First-principles data

Cu$_{4}$BaRaAs$_{4}$ in C2/m was studied in r2SCAN, for the best-conducting or the mean polarisation, where its lowest plasmon energy for the most conductive or the average polarisation equals 1.65 eV.

Within r2SCAN+rVV10, BaLi$_{2}$GeSe$_{4}$ in I-42m is found to have an atomic volume of 25 Å³/atom.

Within r²SCAN, AuThGe in P-6m2 is found to have an atomic volume of 23 Å³/atom.

Within r²SCAN, ZnSnF$_{6}$ (zinc hexafluorostannate) in R-3 is found to have an atomic volume of 13 Å³/atom. As measured, ZnSnF6 (R-3) has a volume of 13.55 Å³/atom (diffraction).

GaZr2GeTe2 in P-4m2 was studied in r²SCAN, where its atomic volume equals 22 Å³/atom.

Within r2SCAN+rVV10, Cs3K2AuSb2 in P63/mmc is found to have a net magnetic moment μ of 0.0 Bohr magnetons per atom.

Within r2SCAN+rVV10, MgIn2SnAs4 in I-42m is found to have an atomic volume of 28 Å³/atom.

Within GGA-PBE, PdCaSr in Pnma (wavelength: 633, thickness: 10) is found to have a CIELAB chroma of 17, a flat-surface solar absorptance of 41 %, a T$_{vis}$ (daylight, 10 nm thick film) of 48 %, a width of the spectral range with hyperbolic behavior of 0.00 eV and a reflectance difference between polarizations at 633 nm of 4 points.